Calculated properties

1. potassium indium gold sulfide K6InAuS4 (space group R-3, no. 148): GGA-PBEsol V/N 33 Å³/atom
2. ordered Sn0.25Ge0.75O2 (space group C2/m, no. 12): GGA-PBE density 6.173 g/cc, nearest-neighbor distance averaged over all atoms 1.924 Å, cell length a 9.095 Å, b 5.996 Å, c-axis length 4.583 Å, conventional unit cell angle β 90.76 °
3. KTaO3 (space group R3m): GGA-PBE V/N 13 Å³/atom [observed: KTaO3 (Pm-3m): volume = 12.69 Å³/atom (298 K, diffraction)]
4. thallium gallium telluride TlGaTe2 (space group R-3m, no. 166): GGA-PBEsol density of states N(E) averaged over approximately EF ± 0.2 eV 0.352 states/eV per atom
5. bismuth telluride Bi2Te3 (space group R-3m, no. 166), ε_biax = -1.5% in the (0001) plane: GFN1-xTB (tight binding) V/N 30 Å³/atom [observed: unstrained Bi2Te3 (R-3m): volume = 33.87 Å³/atom (diffraction)]
6. hafnium tungsten nitride HfWN2 (space group P-6, no. 174): GGA-PBE cell length a 5.253 Å, c-axis length 5.856 Å, density 13.89 g/cc, nearest-neighbor distance averaged over all atoms 2.101 Å, min. W–1NN distance 2.017 Å, maximum first-shell W–neighbour separation r_max 2.156 Å
7. ordered GeS0.5Se0.5 (space group Pmm2, no. 25): PBEsol0 calculated minimum direct band gap 0.976 eV [observed: GeS0.5Se0.5 (alloy, Pnma): smallest direct gap = 1.38 eV (polarised absorption and photoreflectance)]
8. hafnium zirconium aluminum germanide Hf3Zr3AlGe (space group R-3, no. 148): r²SCAN calculated Eg 0.0 eV
9. cobalt oxide CoO2, 2D sheet, +1.6% in-plane uniaxial strain perpendicular to the shortest lattice vector: r²SCAN magnetization M 0.3 μB/atom
10. sodium chromium tin oxide Na2Cr2SnO6 (space group C2/m, no. 12): PBE+U cell length a 5.323 Å, b 9.253 Å, c-axis length 5.866 Å, conventional unit cell angle β 108.5 °
11. AlCu (space group Pm-3m): GGA-PBEsol density of states N(E) averaged over approximately EF ± 0.2 eV 0.317 states/eV per atom, avg. Fermi velocity vF 8.902 10⁵ m/s
12. magnesium cadmium lead oxide MgCd2PbO4 (space group Amm2, no. 38): PBEsol+D3 (remark: doubtful) directionally averaged hole effective mass (harmonic mean) 4.267 m_0